Calculated properties

GaSc3N4 in P-43m, no. 215 / revTPSS / theoretical lowest direct band-gap energy E_dir 1.927 eV
WMoS2Se2 in P-6m2, no. 187, under biaxial strain of -3% in the (0001) plane / PBE+D3(BJ) / theoretical lowest direct band-gap energy E_dir 1.097 eV [experiment: WMoS2Se2 (alloy, P63/mmc): optical gap 1.74 eV (nanostructure, UV-Vis absorbance)]
Hg3Zn3S5Se in P3m1 / HSE06@PBE / theoretical lowest direct band-gap energy E_dir 1.353 eV
Mo2WO9 in P-3m1, at 5 GPa / HSE06 / theoretical lowest direct band-gap energy E_dir 1.327 eV
TiSi2O6 in C2, no. 5, uniaxially strained by -3.6% along [010] / GGA-PBEsol / theoretical lowest direct band-gap energy E_dir 4.430 eV
cubic strontium titanate in Pm-3m, no. 221, at 20 GPa / GGA-PBEsol / theoretical lowest direct band-gap energy E_dir 2.241 eV [experiment: SrTiO3 (cubic perovskite, Pm-3m) at ambient pressure: smallest direct gap 3.75 eV]
InGa2P3 in P3m1, no. 156 / PBEsol+D3(BJ) / theoretical lowest direct band-gap energy E_dir 1.057 eV
AlNO4 in I-4, no. 82 / GW (G0W0 from PBE) / theoretical lowest direct band-gap energy E_dir 9.643 eV
cubic HfO2 in Fm-3m, at 16 GPa / GGA-PBEsol / theoretical lowest direct band-gap energy E_dir 3.819 eV [experiment: HfO2 (phase not stated) at ambient pressure: smallest direct gap 5.9 eV]
Cd2ZnTe3 in Imm2, no. 44, under uniaxial strain of +1.5% in the [001] direction, other dimensions fixed / PBE0 / theoretical lowest direct band-gap energy E_dir 2.281 eV
Mg3Cd5O8 in P3m1, no. 156 / GGA-PBE / theoretical lowest direct band-gap energy E_dir 0.176 eV
hafnium oxysulfide in P213, no. 198 / mBJ / theoretical lowest direct band-gap energy E_dir 4.677 eV
AuLaTe2 in R-3m, no. 166 / HSE06@PBE / theoretical lowest direct band-gap energy E_dir 1.744 eV
PbSi3C4 in P3m1, no. 156 / GGA-PBEsol / theoretical lowest direct band-gap energy E_dir 1.079 eV
ZnTe in F-43m / WC / theoretical lowest direct band-gap energy E_dir 0.972 eV [experiment: band gap 2.25 eV (sphalerite, at Γ)]
CdZnSSe in P3m1, no. 156, under biaxial strain of -1.5% in the (0001) plane / PBE0 / theoretical lowest direct band-gap energy E_dir 2.443 eV [experiment: Cd0.5Zn0.5S0.5Se0.5 (wurtzite, P63mc): band gap 2.43 eV (film, 300 K, optical transmission)]
w-boron nitride in P63mc, no. 186, under uniaxial strain of -2.4% in the [11-20] direction, other dimensions fixed / GLLB-SC / theoretical lowest direct band-gap energy E_dir 10.73 eV [experiment: BN (hexagonal (layered), P63/mmc): smallest direct gap 6.42 eV (film, 300 K, photocurrent excitation spectroscopy)]
8H-ZnS in P63mc, +0.75% uniaxial strain along [0001] / HSE06@PBE / theoretical lowest direct band-gap energy E_dir 3.138 eV [experiment: unstrained ZnS (8H, P63mc): band gap 3.83 eV]
vacancy-ordered double perovskite cesium zirconium chloride / HSE06@PBE / theoretical lowest direct band-gap energy E_dir 5.413 eV [experiment: Cs2ZrCl6 (Fm-3m): optical gap 4.77 eV (nanostructure, UV-visible absorption onset)]
In3P2As in Pmm2, no. 25, under biaxial strain of -2% in the (001) plane / PBE0 / theoretical lowest direct band-gap energy E_dir 1.683 eV
GaAlO3 in I4/mcm / WC / theoretical lowest direct band-gap energy E_dir 0.507 eV [experiment: GaAlO3 (alloy, R-3c): band gap 6.45 eV (film, XPS energy-loss onset)]
InAlO3 in Imma, no. 74, under biaxial strain of +2% in the (010) plane / HSE06@PBE / theoretical lowest direct band-gap energy E_dir 3.021 eV
CdHg2Te3 in C2 / PBE0@PBE / theoretical lowest direct band-gap energy E_dir 1.579 eV
trigonal selenium in P3221, no. 154, under biaxial strain of +0.8% in the (10-10) plane / r2SCAN+D4 / theoretical lowest direct band-gap energy E_dir 1.207 eV [experiment: unstrained Se (P3221): smallest direct gap 1.95 eV (at an unstated temperature)]
herzenbergite (tin monosulfide), under biaxial strain of +2.4% in the (100) plane / LDA / theoretical lowest direct band-gap energy E_dir 0.770 eV [experiment: unstrained SnS (orthorhombic puckered-layer (Pmcn), Pnma): smallest direct gap 1.28 eV (300 K, polarized reflection/transmission)]
ScInN2 in P4/mmm, no. 123, under uniaxial strain of +1% in the [110] direction, other dimensions fixed / r2SCAN0 / theoretical lowest direct band-gap energy E_dir 2.887 eV
wurtzite AlAs in P63mc, -3% biaxial strain in the (10-10) plane / GW (G0W0 from PBE) / theoretical lowest direct band-gap energy E_dir 2.229 eV [experiment: unstrained AlAs (F-43m): smallest direct gap 3.1 eV (0 K, at zone centre)]
Al2NP in P3m1 / HSE06 / theoretical lowest direct band-gap energy E_dir 0.198 eV
BaSnHfZrO6 in I-4, no. 82 / HSE06 / theoretical lowest direct band-gap energy E_dir 3.699 eV
orthorhombic lithium thioindate, strained +2.25% in shear between [100] and [010] / HSE06@PBE / theoretical lowest direct band-gap energy E_dir 3.091 eV [experiment: unstrained LiInS2 (orthorhombic, Pna21): band gap 3.57 eV (direct)]
HfSnO4 in Cmmm, +0.8% biaxial strain in the (001) plane / PBE0@PBE / theoretical lowest direct band-gap energy E_dir 4.843 eV
wurtzite zinc oxide / GGA-PBEsol / theoretical lowest direct band-gap energy E_dir 0.680 eV [experiment: band gap 3.2 eV (bulk)]